formula	space group	case	method	remark	result	experiment
WGeSi	No. 72	-	DFT-r2SCAN	-	density of electronic states g(E) within roughly 0.4 eV on either side of the Fermi level 0.154 states/eV per atom	-
RuTaN2	No. 174	-	rev-vdW-DF2	-	density of electronic states g(E) within roughly 0.4 eV on either side of the Fermi level 0.714 states/eV per atom	-
NbSi5C6	No. 156	in the unit cell of GeSi5C6	GFN1-xTB (tight binding)	-	density of electronic states g(E) within roughly 0.4 eV on either side of the Fermi level 0.285 states/eV per atom	-
W3NbS8	No. 25	in the unit cell of NbW3Se8	DFT (LDA)	doubtful	density of electronic states g(E) within roughly 0.4 eV on either side of the Fermi level 0.223 states/eV per atom	-
Ti5S2Se8	No. 164	-	PBE+D3(BJ)	-	density of electronic states g(E) within roughly 0.4 eV on either side of the Fermi level 0.315 states/eV per atom	-
MnB2	No. 191	+1.6% equibiaxial strain in (0001), other strain components zero	DFT-r2SCAN	-	density of electronic states g(E) within roughly 0.4 eV on either side of the Fermi level 0.136 states/eV per atom; largest single-site spin moment (m_max) 2.905 μ_B	unstrained MnB2 (P6/mmm): ordered moment = 2.6 μB (for Mn, 77 K)
AlMn3C	No. 221	ferromagnetic (111) planes stacked antiferromagnetically	DFT-PBE	-	density of electronic states g(E) within roughly 0.4 eV on either side of the Fermi level 0.828 states/eV per atom; largest single-site spin moment (m_max) 1.536 μ_B; total energy relative to the ferromagnetically initialized calculation 8.28 meV per Mn atom	AlMn3C (perovskite type, Pm-3m): ordered moment = 1.25 μB (for Mn)
VHfO4	No. 4	+3% equibiaxial strain in (010), other strain components zero	DFT-PBE	-	density of electronic states g(E) within roughly 0.4 eV on either side of the Fermi level 0.356 states/eV per atom; spin polarization near the Fermi level 97.73 %; largest single-site spin moment (m_max) 0.758 μ_B; average in-plane stress (tensile positive) 9.521 GPa	-
HfNbV2O8	P2	no spin	DFT-r2SCAN	doubtful	density of electronic states g(E) within roughly 0.4 eV on either side of the Fermi level 0.759 states/eV per atom	-
ReMoW2Te8	No. 25	-	r2SCAN+rVV10	-	density of electronic states g(E) within roughly 0.4 eV on either side of the Fermi level 0.215 states/eV per atom	-
MnCsP	No. 129	moments aligned ferromagnetically	DFT (LDA)	-	density of electronic states g(E) within roughly 0.4 eV on either side of the Fermi level 0.904 states/eV per atom; spin polarization near the Fermi level -44.86 %; largest single-site spin moment (m_max) 1.530 μ_B	MnCsP (P4/nmm): ordered moment = 3.55 μB (for Mn, at 5 K, by neutron diffraction, on a powder)
SnInCu9Sb	No. 99	in the unit cell of Ag9InSnSb	DFT-PBE	-	density of electronic states g(E) within roughly 0.4 eV on either side of the Fermi level 0.324 states/eV per atom	-
MoWN2	No. 12	under uniaxial strain of +1% in the [010] direction, other dimensions fixed	DFT-PBE	doubtful: the average over energy may be far from the value at the Fermi level itself, and can even change the other way	density of electronic states g(E) within roughly 0.4 eV on either side of the Fermi level 0.463 states/eV per atom	-
Zn6Sb3BrCl2	No. 157	-	PBE+D3(BJ)	-	density of electronic states g(E) within roughly 0.4 eV on either side of the Fermi level 0.164 states/eV per atom	-
cubic NbSrO3	-	-	DFT (LDA)	-	density of electronic states g(E) within roughly 0.4 eV on either side of the Fermi level 0.231 states/eV per atom	-
VS2	No. 205	-2% equibiaxial strain in (001)	revPBE	-	density of electronic states g(E) within roughly 0.4 eV on either side of the Fermi level 0.910 states/eV per atom; spin polarization near the Fermi level 47.88 %; largest single-site spin moment (m_max) 1.558 μ_B	-
V3O4	No. 227	-	DFT (LDA)	-	density of electronic states g(E) within roughly 0.4 eV on either side of the Fermi level 0.955 states/eV per atom; spin polarization near the Fermi level 23.28 %; largest single-site spin moment (m_max) 1.257 μ_B	-
Nb2CN	No. 65	-	DFT-PBEsol	-	density of electronic states g(E) within roughly 0.4 eV on either side of the Fermi level 0.397 states/eV per atom	-
ReMo3S4Se4	No. 156	-1% equibiaxial strain in (0001)	GFN1-xTB (tight binding)	doubtful: it relaxed to a cell whose proportions differ from the given one's by over 8%	density of electronic states g(E) within roughly 0.4 eV on either side of the Fermi level 0.284 states/eV per atom; strain energy 2.121 meV per atom; average in-plane stress (tensile positive) -1.605 GPa	-
ZrHf5N6	No. 187	-1% equibiaxial strain in (0001)	LAK	-	density of electronic states g(E) within roughly 0.4 eV on either side of the Fermi level 0.236 states/eV per atom	-
Al12MoCrTi2	No. 123	-	DFT-PBEsol	-	density of electronic states g(E) within roughly 0.4 eV on either side of the Fermi level 0.423 states/eV per atom; spin polarization near the Fermi level 3.51 %; largest single-site spin moment (m_max) 1.684 μ_B	-
Pb3C2Ge	No. 8	-	vdW-DF-cx	-	density of electronic states g(E) within roughly 0.4 eV on either side of the Fermi level 0.287 states/eV per atom	-
MgHgTe10	C2/m	-	SCAN	-	density of electronic states g(E) within roughly 0.4 eV on either side of the Fermi level 0.293 states/eV per atom	-
Al7Au3La	No. 167	-	PBEsol+U	-	density of electronic states g(E) within roughly 0.4 eV on either side of the Fermi level 0.207 states/eV per atom	-